crystal  symmetry  system  measured  method  remark  result
tetragonal V4Fe3Co3Al2  I4/mmm  -  -  DFT-r2SCAN  doubtful  E_f -0.21 eV per atom
rhombohedral Mg2CdZn2O5  R-3m  uniaxial [1-100] strain of +0.75%  -  DFT-PBEsol  -  mean atomic volume 10.3 Å^3/atom
hexagonal Ti2CdC  P63/mmc  -  -  rSCAN  -  mean atomic volume 14.9 Å^3/atom
MgB2SeS3  Cm  -  -  DFT (LDA)  -  mean atomic volume 17.0 Å^3/atom
Y6WO12  R-3  +2.4% uniaxial strain along [0001], other dimensions held  -  DFT (LDA)  -  computed bandgap 3.25 eV
orthorhombic Ca2SnO4 (calcium orthostannate)  Pnma  -  -  r2SCAN+D3(BJ)  -  low-frequency dielectric constant 8.4
rhombohedral CdHg2ZnTe4  R3m  -  -  DFT-r2SCAN  without LO-TO splitting  maximum zone-center phonon frequency (no LO-TO splitting) 178 cm^-1
diamond cubic tin  -  -  volume 34.19 Å³/atom (diffraction)  r2SCAN+rVV10  -  mean atomic volume 34.9 Å^3/atom
tetragonal CoNiCd2  P4/mmm  -  -  DFT-HSE06  -  E_f 0.42 eV per atom
monoclinic Ga2S2Se  Cc  -  -  DFT-r2SCAN  -  computed bandgap 2.22 eV
tetragonal Ti3Pt4  I4/mmm  -  -  AM05  doubtful: it includes the strain energy of another functional's geometry  E_f -0.79 eV per atom
stannite Cu2CdGeSe4  I-42m  -0.8% uniaxial strain along [100]  -  PET-OMat-S+D3(BJ) (machine-learned potential)  -  lowest Γ-point phonon frequency excluding acoustic modes (imaginary reported as negative) 34.39 cm^-1
orthorhombic PtSi2  Pnnm  -  -  DFT (LDA)  -  mean atomic volume 15.5 Å^3/atom
Ba4HfSnO8  Cmmm  -  -  DFT-r2SCAN  -  computed bandgap 3.93 eV
tetragonal Zr2PdAu3  P4mm  -  -  DFT-HSE06  -  DOS within ~0.2 eV of EF 0.256 states/eV per atom; VRH shear modulus G 63.30 GPa; E_Hill 168.3 GPa; stiffness matrix element C11 203.2 GPa; stiffness matrix element C12 159.7 GPa; stiffness matrix element C13 110.6 GPa
rhombohedral NaRhSe2  R-3m  -  -  PET-OMAD-S (machine-learned potential)  -  E_f -0.68 eV per atom
trigonal Na2PdC2  P-3m1  uniaxial [0001] strain of -2.4%  -  DFT-HSE06  -  mean atomic volume 18.0 Å^3/atom
orthorhombic Ga5AlN6  Cmmm  -  -  DFT-HSE06  -  bulk modulus B0 256 GPa
monoclinic CuInSb  P21/m  -  -  optB86b-vdW  doubtful: it includes the strain energy of another functional's geometry  E_f 0.06 eV per atom
triclinic Rb3LuBr4Cl2  P-1  -  -  PET-OMat-S+D3(BJ) (machine-learned potential)  -  E_f -2.21 eV per atom
Ca2Mn3AgGe4  C222  -  -  DFT-HSE06  -  computed bandgap 0.00 eV
tetragonal LaRhGe  P4/nmm  -  -  DFT-r2SCAN  doubtful  e-ph resistivity at 300 K (I ∥ ab) 69.09 uOhm cm; phonon-induced electrical resistivity in the c direction at 300 K 89.73 uOhm cm; electron-phonon coupling strength λ 0.296; electron MFP at 300 K 6.527 nm
trigonal CrTi2SiC4  P3m1  -  -  DFT-r2SCAN  -  maximum spin magnetic moment on a single atom 1.873 Bohr magnetons
PdTeSe  P21/c  -0.8% uniaxial strain along [010]  -  rVV10  without LO-TO splitting  maximum zone-center phonon frequency (no LO-TO splitting) 190 cm^-1
hawleyite (cadmium sulfide)  -  uniaxial [001] strain of +1%  unstrained CdS (F-43m): volume 24.81 Å³/atom (diffraction)  Stillinger-Weber (force field)  -  mean atomic volume 25.0 Å^3/atom
orthorhombic SiIn  Amm2  -  -  DFT-HSE06  doubtful: it relaxed to a cell whose proportions differ from the given one's by over 8%  mean atomic volume 21.5 Å^3/atom
delta-tungsten mononitride  -  -  -  HSEsol  -  computed bandgap 0.00 eV
Hf2Mn3Fe  R-3m  -  -  PBEsol+SOC  -  total magnetic moment per atom 0.54 μB per atom
hexagonal Zr2PtPdGe2  P-6m2  -  -  DFT-r2SCAN  -  DOS within ~0.2 eV of EF 0.650 states/eV per atom; direction-averaged Drude plasma frequency 4.742 eV; ħω_p,ab 3.160 eV; c-axis Drude plasma frequency 6.891 eV; ⟨ρλ⟩ (orientational average) 11.01 10⁻¹⁶ Ω m²; (ρλ)_ab 32.00 10⁻¹⁶ Ω m²
In3Sn  I4/mmm  -  -  DFT-PBEsol  doubtful  DOS within ~0.2 eV of EF 0.425 states/eV per atom
Al5PAsSb3  Imm2  at 2 GPa  -  DFT-r2SCAN  -  lattice constant a 4.163 Å; b lattice parameter 4.164 Å; lattice constant c 29.27 Å; crystallographic density Dx 3.966 g/cm3; average nearest-neighbor distance ⟨dNN⟩ 2.528 Å; shortest bond length from As to its first coordination sphere 2.471 Å
tetragonal CdZn3O4  P-4m2  uniaxial [001] strain of -0.5%  -  DFT-r2SCAN  -  lowest Γ-point phonon frequency excluding acoustic modes (imaginary reported as negative) 64.67 cm^-1